Calculated properties

[WC] Fe1 Ga1 in Cmcm, #63 (remark: not the ground state): magnetization M = 1.0 μ_B/atom
[optB88-vdW] NiPd2Zn in Fm-3m: magnetization M = 0.1 μ_B/atom
[HSE03] In1 Ni2 Pd1 in P4/mmm, #123 (remark: doubtful: it relaxed to a cell whose proportions differ from the given one's by over 8%): magnetization M = 0.4 μ_B/atom
[PBEsol] Fe1 La2 O6 Zn1 in R-3, #148, at 10 GPa: magnetization M = 0.2 μ_B/atom
[BLYP] Au5 Ti1 in Cmmm, #65: magnetization M = 0.1 μ_B/atom
[PBEsol] SrCu3O4 in Cmmm, -1.5% uniaxial strain along [010], other dimensions held: magnetization M = 0.0 μ_B/atom
[PBEsol+SOC] V4Fe3W in Im-3m: magnetization M = 0.2 μ_B/atom
[optB86b-vdW] Fe1 Te1 in P63/mmc, #194: magnetization M = 0.8 μ_B/atom
[r2SCAN] Fe3 Si1 in Fm-3m, #225, -2.4% uniaxial strain along [110]: magnetization M = 1.7 μ_B/atom [expt.: unstrained Fe3 Si1 (D0_3 (AlFe3 type), Fm-3m): saturation moment per atom = 1.21 μB (6.5 K)]
[r2SCAN+D3(BJ)] F6 Li1 Ru1 in P312, #149, +3% biaxial strain in the (11-20) plane: magnetization M = 0.4 μ_B/atom
[r2SCAN] Ca1 Co2 Si2 in I4/mmm, #139, on the lattice of CaAg2Si2: magnetization M = 0.3 μ_B/atom
[LDA] Mo1 S3 Ta1 Te1 in P3m1, #156, +1% biaxial strain in the (0001) plane: magnetization M = 0.0 μ_B/atom
[PBEsol+U] Mn1 Te1 in Cmc21, #36: magnetization M = 0.0 μ_B/atom
[HSE06] B1 Fe1 in Cmcm, #63, -1.2% biaxial strain in the (001) plane: magnetization M = 1.3 μ_B/atom [expt.: unstrained B1 Fe1 (Pnma): saturation moment per atom = 0.56 μB (extrapolated to 0 K)]
[r2SCAN+SOC] tetragonal MoO2: magnetization M = 0.7 μ_B/atom
[TM] Ni1 Pt1 in R-3m, #166: magnetization M = 0.5 μ_B/atom [expt.: Ni1 Pt1 (disordered, Fm-3m): saturation moment per atom = 0.25 μB (disordered, vibrating sample magnetometer)]
[r2SCAN] Fe1 Pt2 Ti1 in Fmmm, #69: magnetization M = 0.7 μ_B/atom
[PBEsol+SOC] Ag3 Co1 in I4/mmm, #139 (remark: not the ground state): magnetization M = 0.4 μ_B/atom
[mTASK] InMnGaF6 in P312, -1.5% biaxial strain in the (0001) plane: magnetization M = 0.6 μ_B/atom
[PBEsol] Au2 Mg1 Mn1 N2 Pt4 in I4/mmm, #139 (remark: not the ground state): magnetization M = 0.4 μ_B/atom
[LAK] Co1 Ir1 Mn1 Pb1 in F-43m, #216, at 12 GPa: magnetization M = 1.3 μ_B/atom
[HISS] As6 C6 Fe1 Mn2 in P-31m, #162: magnetization M = 0.7 μ_B/atom
[HSE06+D3(BJ)] S1 Te1 Ti1 in P-6m2, #187: magnetization M = 0.0 μ_B/atom
[PBEsol] Al1 Co1 Mn2 in F-43m, #216, +1% uniaxial strain along [001], other dimensions held (remark: doubtful): magnetization M = 0.5 μ_B/atom [expt.: unstrained Al1 Co1 Mn2 (F-43m): saturation moment per atom = 0.5 μB (polycrystal, 5 K, SQUID magnetometry)]
[HSE06] Ce2 O2 S1 in P-3m1, #164, on the lattice of Sm2O2S: magnetization M = 0.4 μ_B/atom
[PBEsol] Co1 N1 Zn3 in P4/mmm, #123: magnetization M = 0.1 μ_B/atom
[DD-RSH-CAM] Mg1 Ni1 O2 in Pmmm, #47, -1.5% uniaxial strain along [001]: magnetization M = 0.0 μ_B/atom
[PBEsol] F6 Mn1 Y1 in Fm-3m, #225: magnetization M = 0.5 μ_B/atom
[LDA+SOC] BaCo2F6 in P-31m: magnetization M = 0.7 μ_B/atom
[r2SCAN+D3(BJ)-ATM] spinel MgV2O4 in Fd-3m (remark: not the ground state): magnetization M = 0.6 μ_B/atom
[r2SCAN] Mo2 O6 Ti1 V1 in R3, #146, +3.6% biaxial strain in the (0001) plane (remark: doubtful: the cells may be in different spin or electronic states, so their differences needn't come from the stated change): magnetization M = 0.5 μ_B/atom
[HSE06] Al2 Co3 V1 in P4/mmm, #123, -1.2% uniaxial strain along [001]: magnetization M = 0.5 μ_B/atom